SnSSe, 2D sheet, on the lattice of TiSSe by HSE03 => theoretical minimum direct energy gap 1.833 eV
CPb3 [Pm] by PET-OMAD-S (machine-learned potential) => lowest optical phonon frequency at Γ (imaginary shown as negative) 12.39 cm⁻¹
SiWO4 [Cmmm] by DFT-PBE => electronic density of states near the Fermi level (within about 0.2 eV) 0.251 states/eV per atom
ordered Sn0.2Si0.8C [I-4m2], +3% biaxial strain in the (100) plane by DFT-PBEsol => effective mass of electrons 0.30 m_e
NbPtTe4 [P2/m] by r2SCAN+D3(BJ) => electronic density of states near the Fermi level (within about 0.2 eV) 0.619 states/eV per atom
layered Li2MnO3 [C2/m], at 9 GPa by MACE-MPA-0+D3(BJ) (machine-learned potential) => average volume per atom 8.0 A^3/atom; vs experimental value: Li2MnO3 (C2/m) at ambient pressure: volume 8.24 Å³/atom (diffraction)
EuZn2Ge2 [I4/mmm], at 0.5 GPa by MACE-MPA-0 (machine-learned potential) => average volume per atom 19.9 A^3/atom
CdZn5SeTe5 [P3m1] by DFT-PBEsol => unit-cell edge length a 4.274 Å, unit-cell parameter c 21.20 Å, volumetric mass density 5.726 g/cm^3, mean distance to the closest neighbouring atom 2.600 Å
AuSbSSe [R3m] by optB88-vdW => electronic density of states near the Fermi level (within about 0.2 eV) 0.712 states/eV per atom, avg. Fermi velocity vF 4.066 10⁵ m/s
ordered Hf0.5Ti0.5TaSi2 [Pmmm], at 20 GPa by PET-OMat-S (machine-learned potential) => average volume per atom 14.4 A^3/atom
CuPt-ordered In0.5Ga0.5As [R3m] by PET-OMat-S (machine-learned potential) (remark: without LO-TO splitting) => ω_max(Γ) 232 cm⁻¹
NaBiS2 [Fdd2] by DFT-PBE => unit-cell edge length a 8.151 Å, cell parameter along the b axis 11.78 Å, unit-cell parameter c 8.183 Å, volumetric mass density 5.006 g/cm^3, mean distance to the closest neighbouring atom 2.719 Å